| formula | symmetry | case | theory | remark | result | lab value |
|---|---|---|---|---|---|---|
| BaSrFeBiSe₆ | F-43m | - | GGA-PBE | - | formation energy from the elements -0.70 eV per atom | - |
| Sn₂Zn₃O₅ (tin zinc oxide) | Imm2 | - | r²SCAN | - | calculated density 5.502 g/cm^3; average nearest-neighbor distance 1.986 Å; a 3.255 Å; b-axis length 21.11 Å; c-axis lattice parameter 4.512 Å; Sn-site bond length averaged over the 4 nearest neighbours 2.410 Å | - |
| SiGe | C2/m | - | GGA-PBE | - | shortest Si–neighbor distance in the first coordination shell 2.368 Å; longest Si bond length in the first coordination shell 2.443 Å | - |
| V₃Co₄NiSi₄ (vanadium cobalt nickel silicide) | Pm | (001) biaxial strain, ε = -1.6% | GGA-PBE | - | longest V bond length in the first coordination shell 3.093 Å; out-of-plane strain normal to (001) 1.487 % | - |
| AuCuSn2 | P3m1 | - | GGA-PBEsol | - | volume per atom 20.4 Å^3/atom | - |
| Pb2ZrTiO6 | Imm2 | - | HSE | - | calculated minimum direct band gap 4.252 eV | - |
| MnS | P63/mmc | - | GGA-PBEsol | not the ground state | volume per atom 12.5 Å^3/atom | MnS (F-43m): volume 21.95 Å³/atom (diffraction) |
| NbTiAlC | P-6m2 | - | LDA | doubtful: it includes the strain energy of another functional's geometry | relative energy vs. P-3m1 ordering -23.92 meV per atom | - |
| Ga₂SeS | P3m1 | - | LDA | doubtful: it includes the strain energy of another functional's geometry | formation energy from the elements -0.61 eV per atom | - |
| MgCd₄Se₂Te₃ | I-4m2 | ε_[110] = -0.75%, uniaxial | GGA-PBEsol | - | volume per atom 31.2 Å^3/atom | - |
| TaBi₂VO₁₀ (tantalum bismuth vanadium oxide) | Amm2 | using the TaNb₂VO₁₀ cell parameters | GGA-PBEsol | - | average nearest-neighbor distance 1.875 Å; Bi-site bond length averaged over the 5 nearest neighbours 2.038 Å | - |
| CuSnO₂ (copper tin oxide) | P4mm | - | PBE+D3(BJ) | - | volume per atom 15.3 Å^3/atom | - |